Computed values

## tetragonal Fe<sub>4</sub>MnN<sub>5</sub> in I-4m2, No. 119
DFT (PBEsol) results
B<sub>0</sub>: 296 GPa

## monoclinic PdVGe<sub>2</sub> in P2<sub>1</sub>/m, No. 11
DFT (r2SCAN) results
B<sub>0</sub>: 121 GPa

## tetragonal CoCaC in P4<sub>2</sub>/mmc, No. 131
DFT (r2SCAN) results
B<sub>0</sub>: 88 GPa

## rhombohedral VSn<sub>2</sub>ZnO<sub>6</sub> in R3, No. 146
r²SCAN+U results
B<sub>0</sub>: 170 GPa

## trigonal Ca<sub>9</sub>C<sub>2</sub>Sb<sub>2</sub>Te in P-3m1, No. 164
DFT (r2SCAN) results
B<sub>0</sub>: 41 GPa

## tetragonal Ag<sub>2</sub>SrF<sub>4</sub> in P4/nmm, No. 129
r²SCAN+rVV10 results
B<sub>0</sub>: 81 GPa

## orthorhombic CrNa<sub>3</sub>O<sub>4</sub> in Pmn2<sub>1</sub>, No. 31
r²SCAN+U results
B<sub>0</sub>: 51 GPa

## monoclinic NiFe<sub>6</sub>Y<sub>4</sub>Si<sub>9</sub> in C2, No. 5
DFT (r2SCAN) results
B<sub>0</sub>: 120 GPa

## orthorhombic IrRu<sub>3</sub>O<sub>8</sub> in Immm, No. 71
DFT (r2SCAN) results
B<sub>0</sub>: 265 GPa

## Fe2TiSi in Fm-3m
DFT (r2SCAN) results
B<sub>0</sub>: 252 GPa

## orthorhombic Mn<sub>4</sub>MoC<sub>2</sub> in Cmcm, No. 63
DFT (r2SCAN) results
B<sub>0</sub>: 115 GPa

## orthorhombic ZnMn<sub>3</sub> in Cmcm, No. 63
DFT (r2SCAN) results
B<sub>0</sub>: 82 GPa

## cubic As<sub>2</sub>Te<sub>3</sub> in Ia-3, No. 206
r²SCAN+D4 results
B<sub>0</sub>: 19 GPa
experimental value: As2Te3 (C2/m): bulk modulus = 24 GPa (powder, high-pressure X-ray diffraction)

## tetragonal Al<sub>3</sub>Ga<sub>4</sub>Mn<sub>9</sub> in P4/mmm, No. 123
DFT (r2SCAN) results
B<sub>0</sub>: 75 GPa

## orthorhombic Hg<sub>5</sub>Pd<sub>3</sub>Te in Ima2, No. 46
r²SCAN+rVV10 results
B<sub>0</sub>: 90 GPa

## rhombohedral ReWCu<sub>2</sub>O<sub>6</sub> in R-3, No. 148
r²SCAN+U results
B<sub>0</sub>: 233 GPa